monoclinic tungsten trioxide (P2_1/c, monoclinic), uniaxial strain ∥ [010]: -2% by DFT (PBEsol) (remark: doubtful) -> orientationally averaged effective hole mass (harmonic average) 1.829 mₑ
LaNi3B4O12 (R32, rhombohedral) by DFT (PBEsol) -> theoretical density 4.784 g/cc, mean nearest-neighbour distance 1.506 Å, length of lattice vector a 9.422 Å, unit-cell parameter c 7.452 Å, average distance from the Ni site to its 6 nearest neighbors 1.946 Å
tetragonal PbTiO3 (P4mm) by revPBE -> theoretical E_g^dir 2.899 eV
L12 NbZn3 (Pm-3m, cubic) by DFT (r2SCAN) -> volume 14.9 Å³/atom [experiment: volume = 15.22 Å³/atom (diffraction)]
Mn6InGaC2 (P4/mmm), +3% biaxial strain in the (001) plane, other dimensions held by DFT (PBE) -> theoretical band gap 0.00 eV
Co2PdNi2 (R-3m, rhombohedral), under an applied pressure of 20 GPa by DFT (PBEsol) -> length of lattice vector a 2.479 Å, unit-cell parameter c 29.89 Å, theoretical density 10.70 g/cc, mean nearest-neighbour distance 2.390 Å, smallest first-neighbour distance of nickel 2.368 Å, maximum first-shell Ni–neighbour separation r_max 2.479 Å
Na2Hg2CTe (P-6m2, hexagonal), same cell size and shape as Na2Hg2CSe by vdW-DF-cx (remark: doubtful: it relaxed to a cell whose proportions differ from the given one's by over 8%) -> density of electronic states g(E) within roughly 0.2 eV on either side of the Fermi level 0.377 states/eV per atom
wurtzite magnesium telluride, uniaxial strain ∥ [0001]: +0.8% by MACE-MPA-0 (machine-learned potential) -> volume 34.6 Å³/atom [experiment: unstrained MgTe (P63mc): volume = 33.00 Å³/atom (diffraction)]
SnSi2O6 (C2) by DFT (PBE) -> length of lattice vector a 9.356 Å, b lattice parameter 4.961 Å, unit-cell parameter c 5.762 Å, theoretical density 3.364 g/cc, mean nearest-neighbour distance 1.676 Å, β (conventional cell) 90.66 deg
Th5Sn3 (P63/mcm) by SevenNet-l3i5 (machine-learned potential) -> volume 31.1 Å³/atom [experiment: volume = 30.53 Å³/atom (diffraction)]
Ta4NiAl11 (C222, orthorhombic), biaxially strained by +1% in the (001) plane by EAM (force field) (remark: doubtful: it relaxed to a cell whose proportions differ from the given one's by over 8%) -> total energy per atom referenced to zero strain 1.812 meV atom⁻¹, average in-plane stress (σ_xx + σ_yy)/2 (tensile > 0) 1.646 GPa
VNbO4 (I-4m2) by DFT (PBEsol) -> volume 11.9 Å³/atom
CuAu-ordered InGaP2 (P-4m2) by DFT (PBEsol) -> theoretical density 4.521 g/cc, mean nearest-neighbour distance 2.417 Å, length of lattice vector a 3.989 Å, unit-cell parameter c 5.690 Å, average distance from the P site to its 4 nearest neighbors 2.452 Å
Ba2PNbO6 (P4/mmm, tetragonal) by RPBE -> density of electronic states g(E) within roughly 0.2 eV on either side of the Fermi level 0.062 states/eV per atom
α-zirconium (P6_3/mmc, hexagonal) by DFT (PBE) -> length of lattice vector a 3.233 Å, unit-cell parameter c 5.172 Å, theoretical density 6.471 g/cc, mean nearest-neighbour distance 3.189 Å, smallest first-neighbour distance of zirconium 3.189 Å, maximum first-shell Zr–neighbour separation r_max 3.233 Å [experiment: a = 3.23 Å (hexagonal), density = 6520 kg/m³ (standard conditions)]
SnHfO4 (Cmmm) by DFT (PBE) -> theoretical density 7.860 g/cc, mean nearest-neighbour distance 2.093 Å, length of lattice vector a 6.853 Å, b lattice parameter 6.903 Å, unit-cell parameter c 3.226 Å, average distance from the Hf site to its 6 nearest neighbors 2.101 Å